First-principles data

PBE0 predicts that PCl$_{2}$ (space group P$\bar{1}$, no. 2) has a theoretical smallest direct gap of 4.291 eV.
r2SCANh predicts that CsInCl$_{3}$ (space group R$\bar{3}$, no. 148) has a theoretical smallest direct gap of 2.743 eV. In experiments on CsInCl3 (charge-ordered distorted double perovskite, I4/m), the optical gap is 3.0 eV (300 K, optical absorbance).
LAK predicts that PtTl$_{2}$F$_{6}$ (space group P$\bar{3}$m1, no. 164) has a theoretical smallest direct gap of 2.779 eV.
HSE06 gives TeSe$_{3}$O (space group P1, no. 1) (+3% uniaxial strain along [010]) a theoretical smallest direct gap of 1.980 eV.
HSE06 gives cubic ZnO$_{2}$ (+3% uniaxial strain along [110]) a theoretical smallest direct gap of 4.458 eV and a median energy of the optical transitions of 11.83 eV.
HSE06 gives In$_{2}$HfZrF$_{10}$ (space group Cm, no. 8) a theoretical smallest direct gap of 4.562 eV.
HSE06 gives Al$_{4}$CO$_{4}$ (space group Cmc2$_{1}$, no. 36) (-0.5% uniaxial strain along [100]) a theoretical smallest direct gap of 5.354 eV, a median energy of the optical transitions of 10.91 eV, an energy relative to the unstrained cell of 0.237 meV/atom and a uniaxial stress, positive in tension of -1.161 GPa.
OFR2 gives CaZrN$_{2}$ (space group I$\bar{4}$2d, no. 122) a theoretical smallest direct gap of 2.717 eV.
PBEsol predicts that BaSnV$_{2}$O$_{8}$ (space group P$\bar{3}$m1, no. 164) (on the lattice of BaTiV2O8) has a theoretical smallest direct gap of 3.450 eV.
r2SCAN predicts that YSc2AlN4 (space group C2/m) has a theoretical smallest direct gap of 1.653 eV.
rVV10 gives C$_{10}$H$_{6}$O$_{2}$ (space group P$\bar{1}$, no. 2) a theoretical smallest direct gap of 2.710 eV.
HSE06 predicts that KBrCl$_{6}$ (space group C2/m, no. 12) has a theoretical smallest direct gap of 3.142 eV and a hole mass (harmonic mean over directions) of 1.143 m_e.
DD-r2SCANH gives Cd$_{3}$GeS$_{3}$Te (space group Amm2, no. 38) (-4.5% biaxial strain in the (001) plane, other dimensions held) a theoretical smallest direct gap of 2.301 eV.
r2SCAN-L gives KTlCl$_{4}$ (space group I4$_{1}$/a, no. 88) (+1.5% biaxial strain in the (100) plane) a theoretical smallest direct gap of 2.648 eV.
MS2 gives Pb2Zn2SeTe3 (space group P-4m2) (remark: doubtful: the gap is so narrow that the bands may be crossed or inverted) a theoretical smallest direct gap of 0.949 eV.
HSE06 predicts that M-type LuTaO$_{4}$ (space group C2/c, no. 15) (+2% biaxial strain in the (100) plane, other dimensions held) has a theoretical smallest direct gap of 5.911 eV, a hole mass (harmonic mean over directions) of 1.670 m_e, an energy relative to the unstrained cell of 11.08 meV/atom and a mean in-plane stress, positive in tension of 7.189 GPa.
HSE06+D3 gives Kr (space group R$\bar{3}$m, no. 166) a theoretical smallest direct gap of 8.647 eV, a shear modulus (Hill average) of 0.87 GPa, a Young's modulus (Hill average) of 2.22 GPa, an energy relative to the fcc structure of 0.05 meV/atom and a Poisson's ratio (Hill average) of 0.272. In experiments on Kr (solid, Fm-3m), the band gap is 11.6 eV (single crystal).
HSE06 predicts that LaCdPS (space group R$\bar{3}$m, no. 166) (+5.4% shear strain between [0001] and [1-100]) has a theoretical smallest direct gap of 1.256 eV.
HSE06 predicts that Mg$_{2}$AgH$_{5}$ (space group Cmcm, no. 63) has a theoretical smallest direct gap of 2.066 eV.
rev-vdW-DF2 gives In2O2ClBr (space group Pmm2) a theoretical smallest direct gap of 2.074 eV.
HSE03 predicts that SiGe (space group P$\bar{6}$m2, no. 187) has a theoretical smallest direct gap of 0.996 eV.
MS2 gives GaNbO$_{4}$ (space group Cmmm, no. 65) a theoretical smallest direct gap of 1.981 eV.
r2SCAN+D3(BJ) predicts that N (space group P6$_{3}$/mmc, no. 194) (+1% biaxial strain in the (0001) plane) has a theoretical smallest direct gap of 7.508 eV. Measurements on N2 (Pa-3) find an optical gap of 8.5 eV (film, 6 K, VUV absorption).
PBEsol predicts that Pb2Zr3O8 (space group C2/m) has a theoretical smallest direct gap of 3.206 eV.
HSE06 predicts that In$_{4}$AlP$_{4}$Sb (space group Imm2, no. 44) (on the lattice of In4AlAs4Sb) has a theoretical smallest direct gap of 0.605 eV.
PBEsol predicts that Mg$_{4}$SnO$_{5}$ (space group I4, no. 79) has a theoretical smallest direct gap of 2.696 eV.
PBEsol gives Cs$_{3}$RhF$_{6}$ (space group C2/m, no. 12) a theoretical smallest direct gap of 2.054 eV.
r2SCAN gives Hf$_{4}$IrRh$_{3}$As$_{4}$ (space group P$\bar{4}$3m, no. 215) a theoretical smallest direct gap of 0.490 eV.
evGW0@PBEsol predicts that BaAl$_{2}$Sn$_{2}$O$_{8}$ (space group P$\bar{3}$, no. 147) has a theoretical smallest direct gap of 5.509 eV.
HISS+SOC gives Mg2Ge2Sb3P (space group C2) a theoretical smallest direct gap of 1.332 eV.
HSE06 predicts that La$_{6}$AgAuO$_{12}$ (space group C2/m, no. 12) (-4.5% biaxial strain in the (001) plane) has a theoretical smallest direct gap of 2.715 eV, an energy relative to the unstrained cell of 55.71 meV/atom and a mean in-plane stress, positive in tension of -13.02 GPa.
HSE06 gives SrZrO$_{3}$ (space group Cmcm, no. 63) (+5.4% shear strain between [100] and [001]) a theoretical smallest direct gap of 5.037 eV, an energy relative to the unstrained cell of 11.26 meV/atom and a shear stress of 4.810 GPa.